With GGA-PBE, we obtain for the SnHfO4(110) surface in I4_1md, #109 (4.8 Å thick film) an IP of 7.78 eV.

With HSE06@PBE, we obtain for a (010)-cut slab of ordered Hf0.5Zr0.5O2 (around 10 Å in thickness, indices relative to the ordered structure's axes, outermost O exchanged for Se) an IP of 6.98 eV.

Calculations on the In3PAsSb(11-20) surface in P3m1, #156 (6.5 Å thick film) with GGA-PBEsol yield an IP of 4.92 eV.

With HSE06@PBE, we obtain for the ordered Ge0.5Si0.5O2(110) surface in I4_1md, #109 (6.5 Å thick film) an IP of 9.86 eV.

Calculations on the Ta2O5(010) surface in Cmmm, #65 (19.5 Å thick film) with GGA-PBEsol yield an IP of 5.64 eV.

With HSE06, we obtain for the chalcopyrite BeSiN2(110) surface (7.2 Å thick film) an IP of 6.95 eV.

Calculations on the tetragonal HfO2(100) surface (8.8 Å thick film) with LDA yield an IP of 5.39 eV.

Calculations on an atomically thin sheet of AlGaPBr with GGA-PBEsol yield an IP of 5.37 eV.

Calculations on the (11-20) surface of Ga2NAs in R3m (5.4 Å film) with GGA-PBEsol yield an IP of 4.95 eV.

Calculations on the HfSiC2(11-20) surface in P6_3mc, #186 (5.0 Å thick film) with HSE06@PBE yield an IP of 4.26 eV.

Calculations on the Ga3P2As(11-20) surface in P3m1, #156 (7.8 Å thick film) with r²SCAN yield an IP of 5.44 eV.

With LDA, we obtain for an atomically thin sheet of ordered CrCl1.5Br1.5 in R3, #146 (2-layer) (remark: doubtful) an IP of 5.89 eV.

With GGA-PBEsol, we obtain for the zinc blende CdTe(110) surface (13.8 Å thick film) an IP of 5.25 eV. In experiments on it, the ionisation energy is 5.8 eV ((110) face).

Calculations on the aragonite-type PbCO3(001) surface (4.3 Å thick film) with GGA-PBE yield an IP of 5.78 eV.

With WC, we obtain for the InBAsBi(11-20) surface in R3m, #160 (8.3 Å thick film) an IP of 4.41 eV.

With r²SCAN, we obtain for the (110) surface of tetragonal SrC2 in I4/mmm (8.7 Å film) an IP of 4.81 eV.

With GGA-PBE, we obtain for an atomically thin sheet of ordered W0.5Mo0.5Se2 in Pmmn, #59 (2-layer) an IP of 5.03 eV.

With LDA, we obtain for a sheet of alpha-GeSe in Pnma (2 layers) an IP of 4.78 eV. As measured, GeSe (orthorhombic (GeS-type, Pnma)) has an ionisation energy of 5.47 eV (photoemission).

With HSE06@PBE, we obtain for the GaAl2Sb2As(100) surface in Imm2, #44 (8.6 Å thick film) an IP of 5.27 eV.

With LDA, we obtain for a sheet of CrBr3 in R-3 (2 layers) an IP of 6.37 eV.

With GGA-PBEsol, we obtain for the Pb3Sn2Se2Te3(010) surface in Imm2, #44 (12.5 Å thick film) an IP of 4.19 eV.

Calculations on a (11-20)-cut slab of GeTe (roughly 10 angstroms thick) with GGA-PBEsol yield an IP of 4.78 eV.

Calculations on the 6H-ZnS(10-10) surface (7.8 Å thick film) with HSE06@PBE yield an IP of 5.88 eV. Measurements on ZnS (phase not stated) find an ionisation energy of 7.5 eV (photothreshold).

With r²SCAN, we obtain for an atomically thin sheet of ordered Al0.25Ga0.75Te0.5Se0.5 (remark: doubtful) an IP of 5.38 eV.

Calculations on the orthorhombic LaGaO3(100) surface (11.0 Å thick film) with GGA-PBE yield an IP of 5.94 eV.

With vdW-DF-C09, we obtain for the (110) surface of zinc-blende AlAs in F-43m (6.1 Å film) an IP of 5.29 eV. Measurements on AlAs (F-43m) find an ionisation energy of 6 eV.

With GGA-PBE, we obtain for the Si(001) surface in C2/m, #12 (H-passivated thin film, t = 11.1 Å) an IP of 5.00 eV.

With r²SCAN, we obtain for the alpha-CsCl(110) surface (11.5 Å thick film) an IP of 5.71 eV. In the lab, CsCl (Pm-3m) shows an ionisation energy of 7.71 eV (photoelectric threshold).

With GGA-PBEsol, we obtain for the Cd3Hg3S3TeSe2(10-10) surface in P31m, #157 (6.4 Å thick film) an IP of 5.72 eV.

With GGA-PBE, we obtain for the NaMgF3(100) surface in Pnma, #62 (11.0 Å thick film) an IP of 7.85 eV.

With GGA-PBEsol, we obtain for the (11-20) surface of MgIn2TiN4 in P-6m2 (7.0 Å film) an IP of 4.70 eV.

With GGA-PBE, we obtain for the CuGaSSe(010) surface in Cc, #9 (11.7 Å thick film) an IP of 5.21 eV.